Computed values

Crystal	Space group	System	Functional	Remark	Result	expt.
Ca2CuAl7	Cmm2	Zn substituting for Al (site 5 of 5), 1 in 21	DFT (PBEsol)	-	unit-cell parameter a 5.822 Å; b 5.822 Å; c 11.42 Å; average bond length at the dopant site (5 nearest neighbors) 2.585 Å; lattice volume change on a per-atom basis -0.730 %	-
TiSi₂ (titanium disilicide)	-	(010) slab, t ≈ 10 Å, outermost Si atoms replaced with Ge	DFT (PBEsol)	-	DOS within ~0.2 eV of EF 0.523 states/eV per atom	-
β-silicon nitride(0001) slab	-	film thickness 5.9 Å	r²SCAN+D3(BJ)	-	VBM depth below vacuum 6.40 eV	-
SC16 GaAs	Pa-3	(110) surface, 4.9 Å film	DFT (r2SCAN)	doubtful: it includes the strain energy of another functional's geometry	surface energy 0.64 J m⁻²	GaAs (F-43m): surface energy 0.87 J/m² ((110) face, fracture energy, fracture experiments)
MgCdS₂	P3m1	-	HSE06@PBE	-	calculated band gap 3.10 eV	-
CdHgTe₂	Cm	neutral Te vacancy (site 5 of 6), 36-atom supercell, referenced to the pure elements	DFT (PBEsol)	-	formation enthalpy 1.73 eV	-
Pt₂AuGa₃	C2	-	DFT (PBEsol)	doubtful: the k-mesh, or the interpolation on it, may be too coarse	DOS within ~0.4 eV of EF 0.344 states/eV per atom	-
RhPd₂	P3̄m1	neutral Pd vacancy, Pd-rich limit, 27-atom supercell	MACE-MPA-0 (machine-learned potential)	-	formation enthalpy 1.24 eV	-
ZrWN₂	P6̄m2	neutral Zr vacancy, 32-atom supercell, referenced to the pure elements	DFT (PBEsol)	-	formation enthalpy 2.94 eV	-
NiPt	R3̄m	-	MEAM (force field)	-	average volume per atom 13.2 Å^3/atom	-
RbLaF₄(112̄0) slab	R3̄m	film thickness 8.3 Å	DFT-LDA	-	calculated lowest direct bandgap 5.945 eV	-
Ta	Im-3m	-	DFT (PBEsol)	-	average volume per atom 17.7 Å^3/atom	volume 18.01 Å³/atom (diffraction)
zinc-blende aluminum antimonide	-	-	PBE+D3	-	arithmetic mean of the Voigt and Reuss shear moduli 30.88 GPa; VRH Young's modulus 77.86 GPa; elastic stiffness c11 82.22 GPa; elastic stiffness c12 40.19 GPa; elastic stiffness c44 39.97 GPa; Poisson's ratio (Voigt–Reuss–Hill average) 0.261	shear modulus 32.5 GPa (isotropic average), Young's modulus 79.4 GPa (zincblende, isotropic polycrystal average), C11 88 GPa, C12 44.27 GPa (single crystal, 300 K), C44 40.76 GPa (single crystal, 298 K), Poisson's ratio 0.33 (zincblende)
ScTaS₆	Pm	-	rev-vdW-DF2	-	formation energy from the elements -1.15 eV atom⁻¹	-
spinel magnesium thiochromite	-	substitutional Pd on the Cr site, doped with 12.5% palladium	DFT (r2SCAN)	-	unit-cell parameter a 10.18 Å; average bond length at the dopant site (6 nearest neighbors) 2.461 Å; lattice volume change on a per-atom basis 0.255 %	-
B32 LiCd(111) slab	-	film thickness 15.5 Å	DFT (PBE)	-	average nearest-neighbor distance 2.849 Å; extent of the slab's atomic coordinates along the surface normal 14.29 Å; minimum nearest-neighbour distance 2.812 Å	-